LaPdAs in P63/mmc, holes | HSE06 with spin–orbit coupling | Seebeck coefficient at 300 K and a carrier concentration of 1e+20 cm⁻³ 4 μV K⁻¹ | Seebeck coefficient at 300 K and a carrier concentration of 1e+21 cm⁻³ 13 μV K⁻¹
RbZnBe3F9 in P-6c2, interstitial Be | r²SCAN with HSE06 band edges (remark: further charges may be stable) | (0/+) donor level below the conduction band 0.09 eV
Y2Ir2Zn in C2/c, 193Ir Mössbauer parameters | r2SCAN | electric quadrupole splitting at the iridium nucleus -5.43 mm/s | Vzz at the Ir nucleus -33.7 ×10²¹ V/m² | asymmetry parameter of the electric field gradient at Ir 0.53
Pd5Pt3 in I-4m2 | r2SCAN | spin-wave stiffness coefficient 611 meV Å² | exchange stiffness constant 5.3 pJ/m
Sr2Hf3O8 in C2/m, Fe atom occupying a Hf lattice site (Fe(Hf)), Wyck. 4h, x/a = 0, y/b = 0.26, z/c = 0.5, allowed chemical potentials that minimize the defect's E_f | r²SCAN with HSE06 band edges | formation energy for EF in the middle of the band gap 0.00 eV
MnFeP4O12 in C2/c, evaluated at temperature T = 300 K | r²SCAN+U | lattice thermal conductivity of a polycrystal with 100 nm grains 1.3 W m⁻¹ K⁻¹ | specific-heat-weighted anharmonic phonon linewidth in percent of frequency 2.9
Li3BN2 in P21/c, Co atom occupying a Li lattice site (Co(Li)), 4e (0.24, 0.21, 0.31) | r²SCAN with HSE06 band edges | (+/2+) double donor level above the valence band 0.35 eV
BaPd(SO4)2 in C2/m, Pd vacancy (V(Pd)) | HSE06 | (-/0) acceptor level above the valence band 0.76 eV | (-/0) acceptor level below the conduction band 2.56 eV
HfMnB4 in P6/mmm | r²SCAN with spin–orbit coupling | MCA constant -0.94 MJ/m³ | magnetic anisotropy ΔE -0.31 meV per magnetic atom
IrAuSn2 in P-3m1 | r2SCAN | absolute value of the nuclear quadrupole coupling constant of gold 403 MHz | highest-frequency Au NQR line 201 MHz
Na3AuTe2 in R-3c | r²SCAN+rVV10 | absolute value of the nuclear quadrupole coupling constant of gold 669 MHz | highest-frequency Au NQR line 335 MHz
EuZn2Sb2 in P-3m1 | r²SCAN+U | Curie–Weiss θ 0.70 K; vs measured: Curie-Weiss temperature 8.2 K (in the basal plane, from the magnetic susceptibility, on a single crystal)
Ca5TaN4F2 in Amm2 | HSE06 | computed energy band gap 1.0 eV
orthorhombic-I HfO2 in Pbca, Ta on Hf's site, in the growth that favours it most | r²SCAN with HSE06 band edges | defect formation energy at the valence band maximum (q = +1) -3.90 eV | defect formation energy at the valence band maximum (q = 0) 0.85 eV | defect formation energy at the valence band maximum (q = -1) 5.99 eV
Ca3AlGe2 in Pnma | r2SCAN | magnetic moment per atom 0.0 μB per atom
AgIn3As2S2 in P-4m2 | HSE06 with spin–orbit coupling | intrinsic a-axis conductivity per unit relaxation time (σa/τ) at T = 600 K 0.0057 ×10¹⁸ per Ω m s | intrinsic a-axis conductivity per unit relaxation time (σa/τ) at T = 900 K 0.096 ×10¹⁸ per Ω m s | σc/τ (undoped, 600 K) 0.0044 ×10¹⁸ per Ω m s | σc/τ (undoped, 900 K) 0.074 ×10¹⁸ per Ω m s